We ran an estimate of Ce³⁺'s light (r2SCAN+U ΔSCF and a learned potential's force constants) on Gd2ZrO5 (C2/c) (remark: in a strongly distorted host) and found that its estimated Ce³⁺ Stokes shift is 0.54 eV and its est. emission FWHM per band (Ce³⁺ doublet, 300 K) is 306 meV.

We ran RPBE on the β-MgPd<sub>3</sub> (111) surface (remark: on (111), next to Mg and Pd) and found that its RPBE activation energy for O<sub>2</sub>* dissociation is 0.18 eV and its dissociative chemisorption energy of O<sub>2</sub> with fragments on neighbouring sites at the RPBE level is -2.26 eV.

When NdZnAsO (P4/nmm) is calculated with HSE06 (remark: 4f levels left out), the calculated lowest direct bandgap is 1.60 eV. As measured, it has a band gap of 1.9 eV (optical).

We ran r2SCAN+rVV10 on ilmenite-type ZnSnO3 (R-3) and found that its average surface energy of the equilibrium crystal shape is 1.25 J/m^2, its percentage of total facet area from the dominant form in the equilibrium morphology is 27 %, its flatness of the equilibrium crystal habit is 2.077, its equilibrium crystal shape (ECS) elongation is 1, its equilibrium crystal shape (ECS) sphericity Ψ is 0.87 and its nanoparticle formation energy (size 5 nm) is -1.670 eV/atom.

We ran r2SCAN+rVV10 on the N<sub>i</sub> defect in monoclinic Ge<sub>2</sub>SbTe<sub>4</sub> (#12) and found that its volume occupied by a single inserted N atom is 14.5 Å³ and its total magnetic moment of the cell with one extra N atom relative to the pristine cell is 0.00 μ_B.

We ran HSE06 on ZnMnO3 (R-3) and found that its calculated energy gap is 3.39 eV.

When the (21-31) surface of La2Pt7In12 (P-6) is calculated with RPBE, the carbon adsorption energy calculated with the RPBE functional is 3.13 eV, the *CH<sub>3</sub> adsorption energy ΔE from RPBE is 0.56 eV and the DFT-RPBE adsorption energy of atomic carbon minus that of CH<sub>3</sub> is 2.57 eV.

When Mg2Ag5Cd (C2/m) is calculated with r2SCAN+rVV10 (remark: 55% if the elements aren't told apart), the percentage of total facet area from the dominant form in the equilibrium morphology is 29 %.

We ran r2SCAN on orthorhombic SrTiSi<sub>2</sub>O<sub>7</sub> (#63) and found that its enthalpy of formation is -3.22 eV/atom.

When orthorhombic Pr<sub>3</sub>NSe<sub>3</sub> (#62) is calculated with r2SCAN+rVV10, the CBM effective mass is 0.53 m₀.

When orthorhombic RaErAuTe<sub>3</sub> (#63) is calculated with r2SCAN+rVV10 (remark: 4f moments left out), the magnetic moment per atom is 0.00 Bohr magnetons per atom.

We ran r2SCAN on Gd2MgIr2 (Immm) (remark: the magnetic order is undecided) and found that its largest site-resolved magnetic moment is 7.08 μ_B, its magnetization is 0.00 T, its absolute DOS spin polarization at E<sub>F</sub> is 0.00 % and its energy of the lowest non-ferromagnetic order relative to the ferromagnetic state is -1 meV per magnetic atom.

We ran the study of adsorption in HSE06+D4 (starting from r2SCAN's structures) on the tetragonal YRh<sub>3</sub>Sb (001) surface (#107) and found that its HSE06+D4 adsorption energy of hydrogen is -1.06 eV.

When Sc3TiO (Pm-3m) is calculated with r2SCAN+rVV10, the enthalpy of formation is -1.26 eV/atom.

We ran r2SCAN on the orthorhombic Na<sub>3</sub>Ca<sub>2</sub>TaO<sub>6</sub> (103) surface (#70) and found that its valence band maximum below the vacuum level is 4.43 eV.

We ran r2SCAN on monoclinic Ca<sub>7</sub>FeTa<sub>32</sub>O<sub>88</sub> (#5) and found that its average volume per atom is 12.9 A^3/atom.

We ran r2SCAN+rVV10 on orthorhombic Ba<sub>2</sub>MgTe<sub>3</sub> (#62) and found that its density is 5.08 g cm⁻³, its energy relative to competing phases is -7 meV/atom and its cohesive energy per atom is 4.06 eV/atom.

When orthorhombic La<sub>2</sub>Te<sub>5</sub> (#63) is calculated with r2SCAN+rVV10, the magnetic moment per atom is 0.00 Bohr magnetons per atom.

When YSc2Te (Cmcm) is calculated with r2SCAN, the rigidity modulus is 41 GPa and the E is 103 GPa.

When the (114) surface of AgIn3P2Te2 (P-4m2) is calculated with r2SCAN+rVV10, the semilocal ionization energy is 4.98 eV and the electron affinity at the semilocal level is 4.65 eV.

When the tetragonal MgGa<sub>2</sub>SnAs<sub>4</sub> (103) surface (#121) is calculated with r2SCAN, the E<sub>surf</sub> is 0.70 J/m^2.

We ran HSE06 on monoclinic MgCd<sub>2</sub>Se<sub>3</sub> (#9) and found that its calculated energy gap is 2.20 eV.

We ran r2SCAN on Cr3AlC2 (P63/mmc) and found that its largest site-resolved magnetic moment is 1.80 μ_B, its magnetization is 0.42 T, its absolute DOS spin polarization at E<sub>F</sub> is 8 % and its energy of the lowest non-ferromagnetic order relative to the ferromagnetic state is -30 meV per magnetic atom.

We ran r2SCAN+rVV10 on the (01-13) surface of Cd3Te2S (P3m1) and found that its E<sub>surf</sub> is 0.42 J/m^2.